Calculated properties

compound & symmetry & system & theory & remark & result & observed \\
\hline
C40H60N2O6 & P-1 & at 2 GPa & rVV10 & doubtful & unit-cell parameter c 16.25 Å & C40H60N2O6 (P-1): a = 5.097, b = 10.746, c = 16.604 Å (single crystal, 120 K, single-crystal X-ray diffraction, on the paper's own axes) \\
tetragonal AgCuHgSnTe$_4$ & No. 82 & uniaxial strain ε = +3% along [100] & DFT-r2SCAN & - & unit-cell parameter c 12.34 Å; ρ$_{calc}$ 6.447 g cm⁻³; average nearest-neighbor distance 2.668 Å; d$_{min}$(Hg–first shell) 2.877 Å; distance from Hg to its farthest first-shell neighbor 2.878 Å; mean transverse normal strain -1.167 % & - \\
tetragonal NbRu$_2$Ni & No. 123 & ε$_{biax}$ = -3.6% in the (100) plane & DFT-r2SCAN & - & unit-cell parameter c 3.589 Å; ρ$_{calc}$ 11.12 g cm⁻³; average nearest-neighbor distance 2.577 Å; d$_{min}$(Ru–first shell) 2.577 Å; distance from Ru to its farthest first-shell neighbor 2.717 Å; strain along the (100) plane normal 3.667 % & - \\
rutile TaO$_2$ & - & uniaxial strain ε = +2.25% along [100] & DFT-r2SCAN & - & unit-cell parameter c 2.844 Å; ρ$_{calc}$ 9.985 g cm⁻³; average nearest-neighbor distance 2.008 Å; d$_{min}$(O–first shell) 2.008 Å; distance from O to its farthest first-shell neighbor 2.084 Å; mean transverse normal strain -0.926 % & unstrained TaO2 (rutile, P42/mnm): a = 4.71, c = 3.06 Å; unstrained TaO2 (tetragonal, P42/mnm): density 10 g/cm³ (298 K) \\
rhombohedral TaNb$_6$Co$_6$ & No. 166 & ε$_{biax}$ = -1.5% in the (10-10) plane & DFT-r2SCAN & - & unit-cell parameter c 25.44 Å; ρ$_{calc}$ 10.09 g cm⁻³; average nearest-neighbor distance 2.499 Å; d$_{min}$(Ta–first shell) 2.473 Å; distance from Ta to its farthest first-shell neighbor 2.480 Å; strain along the (10-10) plane normal 1.113 % & - \\
triclinic C$_{48}$H$_{20}$Cl$_4$ & No. 2 & external pressure of 4 GPa & r2SCAN+D3(BJ) & doubtful: two programs disagree under rVV10 & unit-cell parameter c 14.38 Å & C48H20Cl4 (P-1): a = 4.074, b = 14.151, c = 14.771 Å (single crystal, 200 K, single-crystal X-ray diffraction, on the paper's own axes) \\
hexagonal ZrTe$_2$ & No. 186 & uniaxial strain ε = +3.6% along [11-20] & r2SCAN+D3(BJ) & - & unit-cell parameter c 13.61 Å; ρ$_{calc}$ 5.971 g cm⁻³; average nearest-neighbor distance 2.896 Å; d$_{min}$(Zr–first shell) 2.894 Å; distance from Zr to its farthest first-shell neighbor 2.928 Å; mean transverse normal strain -0.789 % & unstrained ZrTe2 (P-3m1): density 6.38 g/cm³ \\
CuNiAl12 & R-3 & -1.5% uniaxial strain along [11-20] & DFT-r2SCAN & - & unit-cell parameter c 13.62 Å; ρ$_{calc}$ 3.559 g cm⁻³; average nearest-neighbor distance 2.694 Å; d$_{min}$(Cu–first shell) 2.712 Å; distance from Cu to its farthest first-shell neighbor 2.790 Å & - \\
VCuAl & P4/nmm & -1% biaxial strain in the (100) plane & DFT-r2SCAN & - & unit-cell parameter c 8.351 Å; ρ$_{calc}$ 5.974 g cm⁻³; average nearest-neighbor distance 2.502 Å; d$_{min}$(Al–first shell) 2.535 Å; distance from Al to its farthest first-shell neighbor 3.101 Å; strain along the (100) plane normal 1.073 % & - \\
monoclinic Pb$_3$Ge$_5$Se$_2$Te$_6$ & No. 8 & uniaxial strain ε = +1% along [100] & DFT-r2SCAN & doubtful & unit-cell parameter c 28.07 Å & - \\
rhombohedral MgCN$_2$ & No. 166 & ε$_{biax}$ = -1.5% in the (11-20) plane & DFT-HSE06 & - & unit-cell parameter c 13.88 Å; ρ$_{calc}$ 2.495 g cm⁻³; average nearest-neighbor distance 1.453 Å; d$_{min}$(Mg–first shell) 2.163 Å; distance from Mg to its farthest first-shell neighbor 2.193 Å; strain along the (11-20) plane normal 1.115 % & unstrained MgCN2 (R-3m): a = 3.273, c = 14.128 Å (powder X-ray diffraction) \\
rhombohedral Hf$_2$Mn$_3$Fe & No. 166 & ε$_{biax}$ = +2.25% in the (10-10) plane & DFT-PBEsol & - & unit-cell parameter c 12.40 Å; ρ$_{calc}$ 11.48 g cm⁻³; average nearest-neighbor distance 2.530 Å; d$_{min}$(Hf–first shell) 2.764 Å; distance from Hf to its farthest first-shell neighbor 3.052 Å; strain along the (10-10) plane normal -2.385 % & - \\